{"compound": "Mo2P", "space_group": "P2_1/m, No. 11", "method": "r2SCAN", "spin polarisation of the current, negative for the minority spin [%]": 0.00, "lowest plasma frequency of any direction [eV]": 2.58, "highest plasma frequency of any direction [eV]": 4.86, "resistivity times mean free path [10⁻¹⁶ Ω m²]": 14.7, "resistivity times mean free path, along the best axis [10⁻¹⁶ Ω m²]": 9.2, "resistivity times mean free path, along the worst axis [10⁻¹⁶ Ω m²]": 30.5}
{"compound": "rutile SnO2", "space_group": "P42/mnm", "system": "temperature: 300, grain: 20", "expt.": "thermal conductivity 55 W/(m K) (rutile, in the basal plane), thermal conductivity 51.4 W/(m K) (tetragonal, single crystal, along c, 298 K, laser flash)", "method": "Boltzmann equation in PET-MAD, on a structure that the potential relaxed and DFT didn't", "share of the lattice thermal conductivity that is tunnelling between modes at 300 K by the Boltzmann equation in a learned potential [%]": 0.38, "share of the heat-carrying phonons' scattering that is by four-phonon collisions at 300 K by the Boltzmann equation in a learned potential [%]": 4.4, "free path beyond which half of the heat is carried at 300 K by the Boltzmann equation in a learned potential [nm]": 67.4, "lattice thermal conductivity along a at 300 K by the Boltzmann equation in a learned potential [W/(m K)]": 37.55, "lattice thermal conductivity along b at 300 K by the Boltzmann equation in a learned potential [W/(m K)]": 37.55, "lattice thermal conductivity along c at 300 K by the Boltzmann equation in a learned potential [W/(m K)]": 59.52}
{"compound": "β′-MoO3", "expt.": "MoO3 (orthorhombic alpha-MoO3, Pnma): band gap 3.2 eV", "method": "r2SCAN", "calculated band gap [eV]": 1.95}
{"compound": "RhVO4", "space_group": "Pc, No. 7", "system": "spin-paired calculation", "method": "r²SCAN+U", "volume [Å³ per atom]": 10.1}